Calculations on FePd2 (I41/amd) with r2SCAN yield a volume per atom of 14.2 Å³/atom.
With r2SCAN, we obtain for MgSn2O5 (Cc) a formation energy of -2.11 eV/atom.
Calculations on beta-dimagnesium silicide with HSEsol (remark: without LO-TO splitting) yield a top zone-centre optical mode of 287 cm^-1. In the lab, Mg2Si (Fm-3m) shows a highest zone-centre phonon of 266.9 cm⁻¹ (300 K, infrared-active TO mode).
With r2SCAN, we obtain for the (0001) facet of TbNb6Sn6 (P6/mmm) a work function Φ of 5.00 eV.
With r2SCAN, we obtain for LiSc2O3 (Immm) a formation energy of -3.20 eV/atom.
With r2SCAN, we obtain for Pr5Co2B6 (R-3m) a volume per atom of 16.7 Å³/atom. When it is measured, the volume is 16.35 Å³/atom (diffraction).
With r2SCAN, we obtain for Y2Rh3Ge (R-3m) a modulus of rigidity of 55 GPa and an E-modulus of 147 GPa.
With r2SCAN, we obtain for Hg(OH)F (mercury hydroxyfluoride) (P212121) a calculated Eg of 1.72 eV.
Calculations on Ca4ZnO5 (C2/m) with HSE06 yield a calculated direct gap Eg^dir of 5.05 eV.
Calculations on Mo4Ni3 (P6/mmm) with r2SCAN yield a largest atomic magnetic moment of 0.43 μ_B, a magnetization of 0.19 T, an unsigned degree of spin polarisation at EF of 9 % and an energy of the lowest non-ferromagnetic order relative to the ferromagnetic state of 8 meV per magnetic atom.
With DD-r²SCANH with spin-orbit coupling, we obtain for BaGeTeO6 (P312) a calculated Eg of 6.77 eV.
With r2SCAN, we obtain for the (102) facet of Cu2InAlSe4 (I-4) a surface formation energy of 0.50 J m⁻².
With HSE06, we obtain for CdAsP (I212121) a volume per atom of 23.9 Å³/atom.
Calculations on C49 HfSi2 (Cmcm) with r2SCAN yield a formation energy of -0.56 eV/atom.
With PBEsol, we obtain for the (01-12) facet of HfTaN (P3m1) a surface formation energy of 2.83 J m⁻².
With HSE06 with spin-orbit coupling where it matters, at 300 K, we obtain for molybdenite (moly disulfide) (P63/mmc) a density of states effective mass for electrons mde with the HSE06 hybrid functional of 3.70 m0.
With r²SCAN+rVV10, we obtain for Ca2InN (Cmcm) a width of the spectral range with hyperbolic behavior of 1.19 eV, a C* (CIE L*C*h) of 4, a CIELAB L* of 72, an a* (+ red, − green) of 3, a color coordinate b* of 3 and a smallest principal plasma frequency ħω_p of 0.55 eV.
Calculations on the (30-2) facet of SrPdPtAs2 (P21/c) with r²SCAN+rVV10 yield a surface formation energy of 0.92 J m⁻².
Calculations on Li2GeF6 (lithium hexafluorogermanate) (P42/mnm) with r²SCAN0 yield a high-frequency dielectric constant ε∞ of 1.98, a lowest zone-center optical phonon frequency of 74 cm^-1 and a frequency of the highest optical mode at the Γ point (LO–TO splitting included) of 714 cm^-1.
Calculations on Zr3Si (P42/n) with r2SCAN yield a formation energy of -0.60 eV/atom. In the lab, it shows a formation enthalpy of -52 kcal/mol, or -0.564 eV/atom (single crystal, 298.15 K).
With r²SCAN+DMFT at 600 K with a fixed double counting, paramagnetic, with an assumed rate for phonons, we obtain for FeCo5Ga2 (I4/mmm) a DMFT-calculated specific electrical resistance at 600 K of 145.8 uOhm cm and a paramagnetic DMFT Seebeck coefficient at 600 K of -2 μV K⁻¹.
Calculations on MgCdZn2Te4 (I-4) with r²SCAN+rVV10 yield a mass per unit volume of 5.22 g/cc, a ΔE vs. competing phases of 10 meV atom⁻¹ and an E_coh of 2.71 eV/atom.
Calculations on LaMoO3 (Pnma) (temperature: 300) with r²SCAN+U (remark: without scattering by spins) yield a phonon thermal conductivity κph in the direction where it is highest, from the Boltzmann equation with r2SCAN+U at 300 K of 5.40 W/m-K, an average lattice thermal conductivity of the isotopically pure crystal at 300 K (BTE, r2SCAN+U) of 5.25 W/m-K, an a-axis lattice thermal conductivity κ_lat at 300 K (r2SCAN+U, phonon BTE) of 5.23 W/m-K, a b-axis κL at 300 K from the phonon BTE with r2SCAN+U of 4.98 W/m-K and a κph ∥ c (300 K, BTE, r2SCAN with Hubbard U) of 5.40 W/m-K.
With r2SCAN, we obtain for Pr4As3Se (Cmmm) a mass per unit volume of 6.42 g/cc, a ΔE vs. competing phases of 1 meV atom⁻¹ and a Fermi-level density of states of 0.22 per eV per atom.
Calculations on MnCu4Sn (F-43m) with r2SCAN yield a volume per atom of 13.8 Å³/atom.
Calculations on RbAuO2 (Cmcm) with r2SCAN yield a volume per atom of 21.7 Å³/atom. In experiments on it, the volume is 20.89 Å³/atom (diffraction).
Calculations on the (102) facet of MgHgTe2 (I-42d) with r²SCAN+rVV10 yield a surface formation energy of 0.36 J m⁻².
Calculations on Ba2Cu7(AsO4)6 (P-1) with r²SCAN+U yield a bulk modulus B of 83 GPa.
Calculations on GeSi7 (R3m) with HSE06 yield a volume per atom of 20.4 Å³/atom.
Calculations on the (111) facet of Sc3TiPd4 (P4/mmm) with r2SCAN yield a surface formation energy of 1.42 J m⁻².
Calculations on Mn3Co (Cmcm) with r2SCAN yield a mass per unit volume of 7.21 g/cc, a ΔE vs. competing phases of 64 meV atom⁻¹, an E_coh of 3.71 eV/atom and a Fermi-level density of states of 0.46 per eV per atom.
With r²SCAN+U, with HSE06's ε∞, we obtain for LiCrP2O7 (C2) a frequency of the highest optical mode at the Γ point (LO–TO splitting included) of 1281 cm^-1.